crystal  space group  system  lab value  method  remark  result
La5Ag3  P4/mmm  (110) surface, 13.3 Å film  -  GGA-PBEsol  -  work function Φ 3.0 eV
Ti$_2$AlC MAX phase  -  tin atom occupying an aluminum lattice site, Sn doping level: 25%  -  DFT-LDA  -  DOS within ~0.4 eV of E$_F$ 0.408 states/eV per atom
K$_2$HgSiTe$_4$  I$\bar{4}$2m, #121  -  -  HSE  -  theoretical widest DOS gap near the Fermi level E$_F$ 1.590 eV; theoretical E$_{gap}$ (HOMO-LUMO) 1.590 eV
Sc$_3$Zn$_2$Ga(11$\bar{2}$0) surface  P$\bar{3}$m1, #164  slab thickness = 7.0 Å  -  BEEF-vdW  -  DOS within ~0.2 eV of E$_F$ 0.937 states/eV per atom
Zr$_2$RuPd(110) surface  P4/mmm, #123  slab thickness = 4.6 Å  -  PET-OMat-S (machine-learned potential)  -  surface energy 1.3 J/m²
CaIn$_2$S$_4$  I422, #97  -  CaIn2S4 (Fd-3m): band gap 1.98 eV  GAM  -  theoretical electronic band gap 2.5 eV
Ta2Co6B  Fm-3m  (111) surface, 12.7 Å film  -  GGA-PBEsol  -  net spin moment 0.2 Bohr magnetons per atom
GaSi$_3$C$_3$N  Pm, #6  -  -  HSE  -  bulk modulus B$_0$ 225 GPa
GaBiS$_2$  P$\bar{1}$, #2  -  -  OFR2  doubtful  DOS within ~0.4 eV of E$_F$ 0.122 states/eV per atom
MgZr2Pt  P4mm  neutral Zr vacancy (13-fold site), 32-atom cell, from the pure elements  -  HSE  doubtful: it includes the strain energy of another functional's geometry  energy of formation 4.0 eV
TaAu$_4$  I4/mmm, #139  -  -  SCAN+rVV10  -  DOS within ~0.4 eV of E$_F$ 0.403 states/eV per atom
Mg$_7$InSn$_2$  I4/mmm, #139  -  -  PET-OMat-S (machine-learned potential)  -  formation energy per atom -0.1 eV/atom
Mg$_5$Sc$_4$  I4/mmm, #139  indium atom occupying a magnesium lattice site (next to 8 Mg and 4 Sc), In doping level: 10%  -  r²SCAN  -  lattice constant a 9.441 Å; length of lattice vector c 4.693 Å; mean dopant-site bond length (CN = 12) 3.158 Å; lattice volume change on a per-atom basis -1.178 %
ZrGeO4  I41/amd  (110) surface, 4.7 Å film  -  HSE  -  avg. NN distance r$_{NN}$ 1.822 Å; film thickness (nucleus to nucleus) 4.340 Å; shortest interatomic distance 1.755 Å
Fe$_7$Co(100) surface  I4/mmm, #139  slab thickness = 7.9 Å  -  r²SCAN  -  net spin moment 2.6 Bohr magnetons per atom
TiV$_2$Si$_6$(001) surface  C222, #21  slab thickness = 19.1 Å  -  GGA-PBEsol  -  work function Φ 4.3 eV
RbSe  P31m  K substituting for Rb (site 1 of 2), 1 in 18  -  PET-MAD-S 1.6 (machine-learned potential)  -  substitution energy E$_{sub}$ 0.0 eV
Au$_2$Ag$_7$InSn$_2$  Amm2, #38  neutral silver-on-gold antisite, periodic cell with 36 atoms  -  GGA-PBEsol  -  DOS within ~0.4 eV of E$_F$ 0.305 states/eV per atom
Sn$_7$GeS$_2$Se$_4$Te$_2$  I4mm, #107  -  -  PET-OMat-S (machine-learned potential)  -  atomic volume 29 A^3/atom
orthorhombic InS  -  -  a = 4.451, b = 10.65, c = 3.946 Å (orthorhombic, single crystal, 275 K, single-crystal X-ray diffraction, on the paper's own axes)  GGA-PBEsol  -  lattice constant a 4.364 Å; b-axis length 10.70 Å; length of lattice vector c 3.949 Å
BaSrLaTaO$_6$  Cm, #8  -  -  MS0  -  atomic volume 16 A^3/atom
Sr$_2$MgAu(110) surface  P4/mmm, #123  slab thickness = 13.4 Å  -  PET-OMat-S (machine-learned potential)  -  surface energy 0.4 J/m²
orthorhombic CsPbCl3  Pnma  neutral Cl vacancy (site 1 of 2), 40-atom cell, from the pure elements  -  GGA-PBEsol  doubtful  energy of formation 3.2 eV
InGaNSb(100) surface  Pmn2$_1$, #31  slab thickness = 7.6 Å  -  r2SCAN+SOC  -  ionisation energy 5.0 eV